hexagonal PbFCl (P6_3/mmc, #194), uniaxial strain ε = -1% along [0001] by HSE → theoretical band gap 4.52 eV; vs measured: unstrained PbFCl (P4/nmm): band gap 5.2 eV (single crystal, reflection spectroscopy)